Computed values

formula; space group; theory; remark; ΔH_f [eV per atom]; expt.
VMoRu; P4/nmm, #129; BEEF-vdW; doubtful: it includes the strain energy of another functional's geometry; -0.1; -
Mo3WTe8; Pm, #6; r²SCAN+SOC; doubtful: it includes the strain energy of another functional's geometry; -0.2; -
Sc3RuPt2; P4/mmm, #123; r2SCAN meta-GGA; -; -1.1; -
Au4Al3; I4/mmm; optB86b-vdW; doubtful: it includes the strain energy of another functional's geometry; -0.4; -
Ti5Sb; Cmmm, #65; PET-MAD-S 1.6 (machine-learned potential); -; -0.3; -
Al4Sb3P; Imma, #74; SevenNet-0 (machine-learned potential); -; -0.2; -
Au4ZnGe; Fddd, #70; HSE06 hybrid DFT; doubtful: it includes the strain energy of another functional's geometry; 0.0; -
Ni5GeAs2; Immm, #71; PET-OMat-S (machine-learned potential); -; -0.2; -
Nb4Rh; R-3m; r²SCAN-L; doubtful: it includes the strain energy of another functional's geometry; -0.2; -
Ag4ZnCdAl2Te8; C2, #5; DFT (PBEsol); -; -0.2; -
SrO2; Cmcm, #63; r2SCAN meta-GGA; -; -2.0; SrO2 (I4/mmm): formation enthalpy = -153.6 kcal/mol (298 K)
Mg3Zn2CdS3Se3; Cm, #8; HSE06 hybrid DFT; -; -1.2; -
Pu4S3OF4; I-42m, #121; DFT (PBEsol); -; -2.6; -
Sc2AlN3; C2/m, #12; r2SCAN meta-GGA; -; -1.9; -
Tl5In3Te4; P3m1, #156; r2SCAN meta-GGA; -; -0.3; -
Hf2MnB2; P4/mbm, #127; r2SCAN meta-GGA; -; -0.6; -
fischesserite Ag3AuSe2; -; TPSS; doubtful: it includes the strain energy of another functional's geometry; 0.0; formation enthalpy = -77 kJ/mol, or -0.133 eV per atom (at 298 K, by galvanic cell measurements)
MgHgTe2; Pmn21, #31; DFT-LDA; doubtful: it includes the strain energy of another functional's geometry; -0.5; -
SnPbGe3Si; Cm, #8; DFT (PBEsol); -; 0.2; -
Au4In4Te3Se5; P1, #1; DFT-LDA; doubtful: it includes the strain energy of another functional's geometry; -0.2; -
Ti5NbCo6; Immm, #71; DFT (PBEsol); -; -0.4; -
Ca4Al3GaAs4O4; Cm, #8; HSE06 hybrid DFT; -; -1.9; -
Nb2Ni; I4/mcm, #140; SevenNet-0 (machine-learned potential); -; -0.2; -
LaSnSbO6; P312, #149; DFT (PBEsol); -; -2.3; -